Simulation summary

Calculations on SrGaGeH (P3m1) with PET-OMAD-S (machine-learned potential) yield a G_Hill of 32.96 GPa, an E_Hill of 80.75 GPa, a stiffness matrix element C11 of 120.4 GPa, a stiffness matrix element C12 of 35.61 GPa, a stiffness matrix element C13 of 25.28 GPa and a stiffness matrix element C33 of 58.18 GPa.

With PET-OMAD-S (machine-learned potential), we obtain for BeHfSi (P6₃/mmc) a G_Hill of 123.2 GPa, an E_Hill of 287.7 GPa, a stiffness matrix element C11 of 317.6 GPa, a stiffness matrix element C12 of 60.62 GPa, a stiffness matrix element C13 of 75.00 GPa and a stiffness matrix element C33 of 248.8 GPa.

Calculations on rock-salt TlCl with r2SCAN yield a G_Hill of 6.77 GPa, an E_Hill of 18.44 GPa, a stiffness matrix element C11 of 48.64 GPa, a stiffness matrix element C12 of 9.25 GPa and a stiffness matrix element C44 of 2.66 GPa. Measurements on TlCl (Pm-3m) find a shear modulus of 9.2 GPa and a Young's modulus of 25 GPa.

Calculations on parascandolaite (KMgF₃) with PBE yield a G_Hill of 43.08 GPa, an E_Hill of 106.3 GPa, a stiffness matrix element C11 of 122.5 GPa, a stiffness matrix element C12 of 38.74 GPa and a stiffness matrix element C44 of 43.89 GPa. Experimentally, KMgF3 (Pm-3m) has a shear modulus of 48.75 GPa (cubic perovskite, 293 K, Hill average of single-crystal elastic constants, ultrasonic pulse), a C11 of 138 GPa, a C12 of 44.1 GPa (298 K, ultrasonic pulse superposition) and a C44 of 49.83 GPa.

With PET-OMAD-S (machine-learned potential), we obtain for wurtzite InN (P6₃mc) (at 3 GPa) a G_Hill of 48.24 GPa, an E_Hill of 130.4 GPa, a stiffness matrix element C11 of 216.1 GPa, a stiffness matrix element C12 of 121.2 GPa, a stiffness matrix element C13 of 103.1 GPa and a stiffness matrix element C33 of 226.8 GPa. When InN (P63mc) is measured, the C11 is 225 GPa (film, grazing-incidence inelastic x-ray scattering), the C13 is 108 GPa (film, grazing-incidence inelastic x-ray scattering) and the C33 is 265 GPa (film, grazing-incidence inelastic x-ray scattering). When InN (P63mc) at ambient pressure is measured, the C12 is 104 GPa (298 K).

With MACE-MPA-0 (machine-learned potential), we obtain for Hf2TaNbC4 (P4/mmm) a G_Hill of 212.9 GPa, an E_Hill of 520.8 GPa, a stiffness matrix element C11 of 598.4 GPa, a stiffness matrix element C12 of 212.0 GPa, a stiffness matrix element C13 of 138.0 GPa and a stiffness matrix element C33 of 646.9 GPa.

Calculations on rutile SnO₂ with PBEsol yield a G_Hill of 87.22 GPa, an E_Hill of 227.0 GPa, a stiffness matrix element C11 of 227.9 GPa, a stiffness matrix element C12 of 161.9 GPa, a stiffness matrix element C13 of 142.6 GPa and a stiffness matrix element C33 of 402.0 GPa. In experiments on SnO2 (P42/mnm), the shear modulus is 101.7 GPa, the Young's modulus is 263 GPa (298 K), the C11 is 261.7 GPa (cassiterite (rutile structure), 298 K), the C12 is 177 GPa (single crystal, ultrasonic pulse superposition), the C13 is 155.5 GPa (single crystal) and the C33 is 449 GPa (single crystal, ultrasonic pulse superposition).

Calculations on LiNiH₂ (P4/mmm) with PET-OMAD-S (machine-learned potential) yield a G_Hill of 91.87 GPa, an E_Hill of 223.4 GPa, a highest Γ-point phonon frequency of the simulation cell of 1353 cm^-1, an excess enthalpy over a mechanical mixture of Fm3̄m NiH and Fm3̄m LiH of 0.238 meV atom⁻¹, a Hill-averaged Poisson ratio of 0.216 and a longitudinal sound velocity v_l (polycrystalline) of 7.450 km s⁻¹.

Calculations on CaF2 (Fm-3m) with PBEsol yield a G_Hill of 42.11 GPa, an E_Hill of 108.9 GPa, a stiffness matrix element C11 of 166.5 GPa, a stiffness matrix element C12 of 48.26 GPa, a stiffness matrix element C44 of 33.47 GPa and a Hill-averaged Poisson ratio of 0.293. Experimentally, it has a shear modulus of 42.5 GPa (fluorite), a Young's modulus of 99 GPa (polycrystal), a C11 of 164.2 GPa (single crystal, 298 K), a C12 of 46.8 GPa, a C44 of 33.9 GPa (fluorite, single crystal, 298 K) and a Poisson's ratio of 0.29 (fluorite).

With SevenNet-l3i5+D3(BJ) (machine-learned potential), we obtain for rock-salt SrO (Fm-3m) a G_Hill of 57.48 GPa, an E_Hill of 141.1 GPa, a stiffness matrix element C11 of 178.7 GPa, a stiffness matrix element C12 of 40.04 GPa, a stiffness matrix element C44 of 50.69 GPa and a Hill-averaged Poisson ratio of 0.227. Experiment gives SrO (Fm-3m) a shear modulus of 59 GPa (cubic, polycrystal, 293 K), a Young's modulus of 143 GPa (cubic, polycrystal, 293 K, isotropic average from single-crystal data), a C11 of 160.1 GPa (rock salt, single crystal), a C12 of 45 GPa (ultrasonic pulse-echo), a C44 of 59.3 GPa (single crystal, 240 K) and a Poisson's ratio of 0.212 (rock salt, single crystal, 300 K, Hill average from single-crystal constants, ultrasonic pulse).

With PET-OMAD-S (machine-learned potential), we obtain for pyrite-type OsSe₂ a G_Hill of 98.45 GPa, an E_Hill of 244.9 GPa, a stiffness matrix element C11 of 325.1 GPa, a stiffness matrix element C12 of 76.72 GPa, a stiffness matrix element C44 of 84.24 GPa and a Hill-averaged Poisson ratio of 0.244.

With PBEsol, we obtain for β-cristobalite SiO₂ (I4̄2d) a G_Hill of 29.29 GPa, an E_Hill of 62.01 GPa, an energy relative to the rutile phase of -62.66 meV atom⁻¹, a Hill-averaged Poisson ratio of 0.059 and a longitudinal sound velocity v_l (polycrystalline) of 5.331 km s⁻¹. As measured, SiO2 (amorphous) has a Poisson's ratio of 0.17. As measured, SiO2 (amorphous, fused quartz) has a longitudinal speed of sound of 5968 m/s, or 5.968 km/s. As measured, SiO2 (amorphous, vitreous) has a shear modulus of 31 GPa (298 K) and a Young's modulus of 73 GPa (298 K).

With LDA, we obtain for rock-salt RbI (Fm-3m) a G_Hill of 6.22 GPa, an E_Hill of 16.35 GPa, a stiffness matrix element C11 of 37.58 GPa, a stiffness matrix element C12 of 3.15 GPa and a stiffness matrix element C44 of 2.63 GPa. Measurements on it find a shear modulus of 5.03 GPa, a Young's modulus of 13 GPa (polycrystal, 298 K), a C11 of 25.6 GPa (rock-salt, single crystal, 300 K), a C12 of 3.6 GPa (NaCl structure, single crystal, 4.2 K, adiabatic) and a C44 of 2.8 GPa (rock-salt).

With PET-OMAD-S (machine-learned potential), we obtain for rock-salt ScAs (Fm-3m) (at 10 GPa) a G_Hill of 61.04 GPa, an E_Hill of 158.0 GPa, a stiffness matrix element C11 of 308.9 GPa, a stiffness matrix element C12 of 37.55 GPa, a stiffness matrix element C44 of 33.36 GPa and a Hill-averaged Poisson ratio of 0.294.

With PET-OMAD-S (machine-learned potential), we obtain for RePt (Pmma) a G_Hill of 141.1 GPa, an E_Hill of 369.3 GPa, a Hill-averaged Poisson ratio of 0.308, a longitudinal sound velocity v_l (polycrystalline) of 4.850 km s⁻¹, a shear sound speed (polycrystalline) of 2.552 km s⁻¹ and a Debye characteristic temperature from elastic data of 347.5 K.

With PET-MAD-S 1.6 (machine-learned potential), we obtain for ordered Sc₀.₅In₀.₅N (R3̄m) a G_Hill of 114.6 GPa, an E_Hill of 287.2 GPa, a stiffness matrix element C11 of 386.5 GPa, a stiffness matrix element C12 of 110.0 GPa, a stiffness matrix element C13 of 94.79 GPa and a stiffness matrix element C33 of 373.9 GPa.